Calculated properties

Crystal, Space group, Case, Theory, Remark, Result, lab value
LaScNi2Ga2, "P-3m1, #164", -, r2SCAN, -, density of electronic states g(E) within roughly 0.2 eV on either side of the Fermi level 0.835 states/eV per atom; directionally averaged bare plasma frequency 3.533 eV; Drude plasma frequency for light polarized in the basal plane 3.780 eV; ω_p ∥ c 2.978 eV; ρ × λ (directional average) 14.94 10⁻¹⁶ Ω m²; ρ_0λ within the basal plane 14.22 10⁻¹⁶ Ω m², -
PtSe, "R3m, #160", -, SevenNet-0 (machine-learned potential), -, lowest optical-branch frequency at the BZ center (negative for an imaginary mode) 20.42 cm-1, -
CsLaTe2, "R3m, #160", -2.4% uniaxial strain along [11-20], r2SCAN, -, V/N 43.6 A^3/atom, -
KNbTe2, "P-6m2, #187", -, PET-OMat-S (machine-learned potential), without LO-TO splitting, ω_max(Γ) 249 cm-1, -
Sr2AuP, Fm-3m, -, WC, -, ΔE_f -0.95 eV/atom, -
Ba2LaBiO6, "C2/m, #12", -, r2SCAN, -, lowest optical-branch frequency at the BZ center (negative for an imaginary mode) 56.20 cm-1, -
Zn2Cd2SSe2Te, "Amm2, #38", -, Stillinger-Weber (force field), -, lowest optical-branch frequency at the BZ center (negative for an imaginary mode) 72.82 cm-1, -
GdTlS2, "R-3m, #166", -, r2SCAN, -, V/N 26.8 A^3/atom, -
Ni5AuAg2, Fmm2, -, MACE-MPA-0 (machine-learned potential), -, transverse elastic wave velocity in the polycrystal 2.001 km/s; Debye temperature derived from elastic moduli 281.1 K, -
Ba3CaSe4, "P4/mmm, #123", -, r2SCAN, -, hole conductivity effective mass (directional harmonic mean) 0.530 m_0, -
SrZnO2, "R-3m, #166", -, WC, -, average electron effective mass 0.50 m_0, -
Sr2AlIn3, "Cm, #8", -, BLYP, doubtful: it includes the strain energy of another functional's geometry, ΔE_f -0.42 eV/atom, -
cubic AlN, "F-43m, #216", +2.4% shear strain between [001] and [110], AM05, without LO-TO splitting, ω_max(Γ) 659 cm-1, "AlN (F-43m): highest zone-centre phonon = 646 cm⁻¹ (film, infrared spectroscopic ellipsometry)"
Mg4Bi, "P-3m1, #164", -, PET-OMat-S (machine-learned potential), -, "stiffness matrix element C44 13.92 GPa; VRH Poisson's ratio 0.319; speed of sound (longitudinal, polycrystalline) 3.934 km/s; transverse elastic wave velocity in the polycrystal 2.026 km/s; Debye temperature derived from elastic moduli 229.8 K", -
BeCd4STe4, "Imm2, #44", -, HSE06, -, V/N 30.2 A^3/atom, -
rock-salt CaTe, "Fm-3m, #225", -, PBEsol, -, bulk modulus B 41 GPa, bulk modulus = 41.8 GPa (high-pressure X-ray diffraction)
MgSiO3 post-perovskite, "Cmcm, #63", +2% uniaxial strain along [010], PBEsol, -, V/N 8.3 A^3/atom, unstrained MgSiO3 (Pbca): volume = 10.41 Å³/atom (diffraction)
Ta2WTi2C5, "P3m1, #156", -, PBEsol, -, V/N 10.8 A^3/atom, -
TiVNi, "I4mm, #107", on the lattice of TiNbNi, r²SCAN+rVV10, -, density of electronic states g(E) within roughly 0.2 eV on either side of the Fermi level 0.858 states/eV per atom; Fermi-surface average of v_F 2.415 10⁵ m/s; directionally averaged bare plasma frequency 3.129 eV; Drude plasma frequency for light polarized in the basal plane 3.234 eV; ω_p ∥ c 2.909 eV; ρ × λ (directional average) 14.41 10⁻¹⁶ Ω m², -
AuGeTe4, "C2/m, #12", -2.4% biaxial strain in the (010) plane, r2SCAN, -, theoretical E_gap 0.00 eV, -
RuCuAl2, "Cmmm, #65", -, MACE-MPA-0 (machine-learned potential), -, V/N 13.3 A^3/atom, -
ScInSb2S6, "R3m, #160", -1.5% biaxial strain in the (0001) plane, LDA, -, theoretical lowest direct band-gap energy E_dir 0.822 eV, -
K4Li4SeSTe2, "I4mm, #107", -, PBEsol, -, bulk modulus B 24 GPa, -
Mo4InC2As, P-6m2, -, HSE06, -, theoretical E_gap 0.00 eV, -
Ca2CdO3, Immm, -, PBEsol, -, transverse elastic wave velocity in the polycrystal 3.635 km/s; Debye temperature derived from elastic moduli 508.3 K, -
Tl3In2Cl2Br3, Cm, "+2.4% biaxial strain in the (001) plane, other dimensions held", r2SCAN, -, strain-induced change in total energy 5.482 meV/atom; ⟨σ_∥⟩ (tension positive) 0.972 GPa, -
TaAlCo4, "F-43m, #216", -, PBEsol, -, V/N 11.7 A^3/atom, -
BSF, P21/m, -, PET-MAD-S 1.6+D3(BJ) (machine-learned potential), -, ΔE_f -1.62 eV/atom, -
Pd4Si, "Cmmm, #65", -, LDA, -, theoretical E_gap 0.00 eV, -
Y2ScAl6, "P6/mmm, #191", on the lattice of Y2ScGa6, LAK, -, theoretical E_gap 0.00 eV, -
Rh2Ga2Sn, "P-3m1, #164", -, r2SCAN, -, ρ 9.112 g/cm³; mean distance to the closest neighbouring atom 2.506 Å; cell parameter a 4.362 Å; lattice parameter c 5.132 Å; mean bond length between the Ga site and its 11 nearest neighbours 2.853 Å, -
ilmenite-type ZnTiO3, "R-3, #148", "+2.4% biaxial strain in the (0001) plane, other dimensions held", LDA, -, theoretical E_gap 2.99 eV, unstrained ZnTiO3 (R-3): band gap = 3.1 eV